DFT results

compound & symmetry & system & theory & remark & result & expt. \\
\hline
Ag3AuSe2 & R32 & +1% uniaxial strain along [11-20] & DFT-PBEsol & - & minimum optical phonon frequency ω$_{min}$ at the Γ point (imaginary modes negative) 55.26 cm^-1 & - \\
Ga3Al3As2Sb4 & P3m1 & - & DFT-PBEsol & - & modulus of rigidity (Hill average) 30.04 GPa; Hill-averaged Young's modulus 76.44 GPa; C$_{11}$ 97.67 GPa; C$_{12}$ 38.75 GPa; C$_{13}$ 27.28 GPa; C$_{33}$ 122.5 GPa & - \\
Ru$_{2}$WSi & P4/mmm & - & DFT-PBEsol & - & elastic-constant Debye temperature T$_{D}$ 484.3 K & - \\
In$_{2}$ZnSiP$_{4}$ & I$\bar{4}$2m & - & hybrid DFT (HSE06) & - & volume 22.3 Å³/atom & - \\
In2SeS & Pmn21 & - & PET-MAD-S 1.6 (machine-learned potential) & - & enthalpy of formation -0.68 eV atom⁻¹ & - \\
IrPdSi & F-43m & - & DFT-PBEsol & - & enthalpy of formation -0.62 eV atom⁻¹ & - \\
zinc metasilicate ilmenite & - & P = 5 GPa & DFT (r2SCAN) & - & static dielectric constant ε$_{0}$ 11.6 & - \\
TiCu$_{3}$LiTe$_{4}$ & P$\bar{4}$3m & - & rev-vdW-DF2 & - & volume 25.5 Å³/atom & - \\
γ'-molybdenum monocarbide & P6$_{3}$/mmc & same cell size and shape as MoN & DFT (LDA) & - & calculated energy gap 0.00 eV & unstrained MoC (NaCl type, Fm-3m): band gap 0 eV (a metal, no gap) \\
nickel diselenide & P$\bar{3}$m1 & under biaxial strain of +2.4% in the (0001) plane & r2SCAN+D3(BJ) & - & volume 18.3 Å³/atom & unstrained NiSe2 (Pa-3): volume 17.67 Å³/atom (diffraction) \\
AlTa$_{2}$C MAX phase & - & under biaxial strain of -3% in the (11$\bar{2}$0) plane & DFT-PBEsol & without LO-TO splitting & highest optical phonon frequency at Γ 737 cm^-1 & - \\
Nowotny–Juza lithium zinc phosphide & - & under biaxial strain of -3% in the (111) plane & SevenNet-l3i5 (machine-learned potential) & - & volume 15.2 Å³/atom & unstrained LiZnP (F-43m): volume 16.08 Å³/atom (diffraction) \\